Au1 I4 Rb3 (Cmmm, #65)
functional: PET-OMat-S (machine-learned potential)
remark: doubtful: it relaxed to a cell whose proportions differ from the given one's by over 8%
volume per atom: 55 Å^3/atom

ordered Nb2Si0.5Ge0.5C (P-6m2, #187)
functional: r2SCAN
ρ: 7.282 g/cm3
average nearest-neighbor distance ⟨dNN⟩: 2.330 Å
unit-cell edge length a: 3.247 Å
c lattice constant: 12.39 Å
mean bond length between the Si site and its 12 nearest neighbours: 2.951 Å

Sr2PdPtCd6 (Amm2)
functional: PBEsol
frequency of the lowest Γ-point optical mode (negative values denote imaginary frequencies): 39.85 cm-1

beryllium telluride (F-43m, #216), -2.25% uniaxial strain along [110], other dimensions held
functional: r2SCAN
frequency of the lowest Γ-point optical mode (negative values denote imaginary frequencies): 463.5 cm-1

Se3 Ta2 (P2_1/m, #11)
functional: LDA (VWN)
D(E) averaged from about 0.2 eV below to about 0.2 eV above EF: 0.436 states/eV per atom

Hf1 N3 Nb1 Ti1 (I4mm, #107), at 1.5 GPa
functional: r2SCAN
D(E) averaged from about 0.2 eV below to about 0.2 eV above EF: 0.315 states/eV per atom

GeSi7 (I-42m), +3% biaxial strain in the (001) plane, other dimensions held
functional: HLE17
calculated energy band gap: 1.3 eV

Mo1 Rh2 Zn1 (P4/mmm, #123)
functional: HISS
D(E) averaged from about 0.2 eV below to about 0.2 eV above EF: 0.426 states/eV per atom
average band velocity magnitude at EF: 7.226 10⁵ m/s
G_Hill: 124.7 GPa
Young's modulus E in the Hill approximation: 320.5 GPa
elastic tensor component C11: 452.9 GPa
elastic tensor component C12: 129.7 GPa

Al1 Co4 Ge1 In2 (Pmmm, #47), +1.5% biaxial strain in the (001) plane
functional: LDA
magnetization M: 0.2 Bohr magnetons per atom

FePS (P21/c)
functional: evGW@r²SCAN
calculated energy band gap: 0.9 eV
observed: band gap 0.25 eV (arsenopyrite type, ceramic, thermal gap, from resistivity above 500 K, resistivity vs temperature)

zinc telluride (I4/m, #87)
functional: HSE06
calculated energy band gap: 2.1 eV
observed: ZnTe (F-43m): band gap 2.39 eV (2 K)

As1 N1 Ti2 (R3m, #160)
functional: HSE06
volume per atom: 13 Å^3/atom

thallium(I) hexafluorophosphate (R-3m, #166), -0.8% biaxial strain in the (0001) plane
functional: PBEsol
static dielectric constant κ: 9

manganese diboride (Cmmm, #65)
functional: vdW-DF-C09
remark: not the ground state
D(E) averaged from about 0.4 eV below to about 0.4 eV above EF: 0.453 states/eV per atom
spin polarization near EF: 3.14 %
maximum atom-resolved spin moment: 1.956 Bohr magnetons
observed: MnB2 (P6/mmm): ordered moment 2.6 μB (for Mn, 77 K)

emplectite (CuBiS2), -1.6% uniaxial strain along [001]
functional: r2SCAN
remark: without LO-TO splitting
top zone-centre optical mode: 322 cm-1

ordered ZnS0.6Te0.4 (I-4m2, #119)
functional: PET-MAD-S 1.6 (machine-learned potential)
formation energy per atom: -0.8 eV/atom

P3 Pb1 Sb1 Sn2 Zn1 (P1, #1), +0.5% biaxial strain in the (100) plane
functional: r2SCAN
volume per atom: 28 Å^3/atom

Li2BaSrSb2 (P-4m2)
functional: HSE06
calculated direct gap Eg,dir: 2.129 eV
hole eff. mass (directional harmonic avg.): 1.045 m_e

Co1 Ni4 Ru3 (P4/mmm, #123), on the lattice of CoPt3Ni4
functional: MACE-MPA-0 (machine-learned potential)
frequency of the lowest Γ-point optical mode (negative values denote imaginary frequencies): 70.36 cm-1

B2 Ca1 S4 (Cccm, #66)
functional: HSE06
calculated direct gap Eg,dir: 3.315 eV

niobium mononitride (Fm-3m, #225)
functional: TM
D(E) averaged from about 0.4 eV below to about 0.4 eV above EF: 0.452 states/eV per atom

Nb1 Ni2 (Cmcm, #63)
functional: PBEsol
K0: 216 GPa

As2 Ga3 Sb1 (P3m1, #156)
functional: PET-OMAD-S (machine-learned potential)
elastic tensor component C44: 30.43 GPa
polycrystalline Poisson's ratio ν (Hill average): 0.249
theoretical Vickers hardness (Hv, empirical model): 5.135 GPa
speed of sound (longitudinal, polycrystalline): 4.336 km s⁻¹
aggregate shear-wave velocity VS: 2.507 km s⁻¹
ΘD (elastic): 284.9 K

Cl1 N2 Sr2 (C2/c, #15)
functional: HSE06
remark: doubtful: a missing or small moment may come from starting with too little spin, or none
calculated energy band gap: 0.0 eV